{"compound": "Pb2Zn2S3Se", "space_group": "P3m1", "method": "DFT (r2SCAN)", "calculated direct band gap [eV]": 1.415}
{"compound": "Fe5Co3", "space_group": "Cmmm", "system": "+0.75% biaxial strain in the (001) plane", "method": "SevenNet-0 (machine-learned potential)", "remark": "doubtful: it relaxed to a cell whose proportions differ from the given one's by over 8%", "volume per atom [Å^3/atom]": 11}
{"compound": "MgLa2TiO6", "space_group": "P2_1/c", "system": "sheared by +2.25% between the [010] and [100] axes", "method": "DFT-LDA", "remark": "doubtful", "directionally averaged hole effective mass (harmonic mean) [m_0]": 1.157}
{"compound": "TaW", "space_group": "Cmmm", "method": "PBE+SOC", "electronic DOS g(E_F) [states/eV per atom]": 0.770, "Fermi-surface average of v_F [10⁵ m/s]": 6.069}
{"compound": "LaYN2", "space_group": "P-6m2", "system": "at 5 GPa", "method": "PW91+U", "volume per atom [Å^3/atom]": 19}
{"compound": "ordered W0.5Mo0.5O3", "space_group": "Amm2", "method": "rev-vdW-DF2", "longest W bond length in the first coordination shell [Å]": 1.946}
{"compound": "NbWCP", "space_group": "Pmma", "method": "PET-MAD-S 1.6 (machine-learned potential)", "volume per atom [Å^3/atom]": 13}
{"compound": "Pb6C5Ge", "space_group": "P3m1", "method": "rev-vdW-DF2", "mass per unit volume [g/cm^3]": 9.134, "mean nearest-neighbor separation [Å]": 2.354, "a-axis length [Å]": 3.812, "c [Å]": 19.88, "first-shell ⟨d⟩ at the Pb site [Å]": 2.325}
{"compound": "ScInYN3", "space_group": "C2/m", "method": "DFT-LDA", "mass per unit volume [g/cm^3]": 6.479, "mean nearest-neighbor separation [Å]": 2.230, "a-axis length [Å]": 14.09, "b-axis lattice constant [Å]": 3.306, "c [Å]": 6.570, "cell angle beta (conventional cell) [deg]": 103.1}
{"compound": "ordered GaP0.5Sb0.5", "space_group": "P3m1", "system": "in the In2PSb lattice", "method": "PET-OMAD-S (machine-learned potential)", "VRH shear modulus G [GPa]": 24.46, "Hill-averaged Young's modulus [GPa]": 51.63, "c11 [GPa]": 52.22, "c12 [GPa]": 6.58, "c13 [GPa]": -1.15, "c33 [GPa]": 61.11}
{"compound": "TiPbSe2Te2", "system": "sheet", "method": "rVV10", "remark": "doubtful: it includes the strain energy of another functional's geometry", "formation energy [eV/atom]": -0.3}
{"compound": "Si5C4Ge", "space_group": "I-4m2", "method": "DFT (r2SCAN)", "a-axis length [Å]": 3.184, "c [Å]": 23.52, "mass per unit volume [g/cm^3]": 3.636, "mean nearest-neighbor separation [Å]": 1.943, "minimum first-shell distance around Ge [Å]": 2.310, "longest Ge bond length in the first coordination shell [Å]": 2.310}
{"compound": "ordered Si0.5Ge2.5N4", "space_group": "Cc", "method": "DFT (r2SCAN)", "remark": "doubtful", "directionally averaged hole effective mass (harmonic mean) [m_0]": 1.502}
{"compound": "PbMnI4", "space_group": "R-3m", "system": "+0.5% equibiaxial strain in (0001)", "method": "DFT-LDA", "magnetic moment per atom [μB/atom]": 0.8}
{"compound": "diamond (C)", "method": "rev-vdW-DF2", "bulk modulus [GPa]": 435, "measured": "bulk modulus 446 GPa (diamond)"}
{"compound": "Rh", "method": "DFT (PBE)", "bulk modulus [GPa]": 263, "measured": "bulk modulus 275 GPa (fcc)"}
{"compound": "wurtzite SiC", "system": "+1.2% equibiaxial strain in (10-10)", "method": "AM05", "calculated direct band gap [eV]": 3.788, "measured": "unstrained SiC (cubic, F-43m): smallest direct gap 6.0 eV (300 K)"}
{"compound": "ZrTi3O8", "space_group": "Cm", "system": "+1% biaxial strain in the (010) plane", "method": "rigid-ion Morse (force field)", "ΔE vs. the undeformed cell [meV atom⁻¹]": 2.620, "mean in-plane stress σ_∥ (positive = tensile) [GPa]": 3.351}
{"compound": "Tl2Na3Ag3Se4", "space_group": "Cm", "method": "MACE-MPA-0 (machine-learned potential)", "formation energy [eV/atom]": -0.5}
{"compound": "Cd4ZnHgTe6", "space_group": "Pm", "method": "HSE06@PBE", "calculated band-gap energy [eV]": 1.1}
{"compound": "ScYO3", "space_group": "P3m1", "method": "DFT (PBEsol)", "min. optical phonon freq. at Γ (imag. as negative) [cm⁻¹]": 158.2, "relative permittivity ε_r (electronic contribution, averaged over directions)": 4.830, "direction-averaged n(0)": 2.198, "birefringence n_∥ − n_⊥ relative to the optic axis": -0.066}
{"compound": "BiTe", "space_group": "P-3m1", "method": "PBE+D3", "formation energy [eV/atom]": -0.2, "measured": "formation enthalpy -34 kJ/mol, or -0.1762 eV/atom (298 K, EMF of concentration cells)"}
{"compound": "Ni2AuAg", "space_group": "Pmm2", "system": "under uniaxial strain of -3% in the [100] direction", "method": "WC", "magnetic moment per atom [μB/atom]": 0.2}
{"compound": "α-Sn", "method": "GFN1-xTB (tight binding)", "volume per atom [Å^3/atom]": 34, "measured": "volume 34.19 Å³/atom (diffraction)"}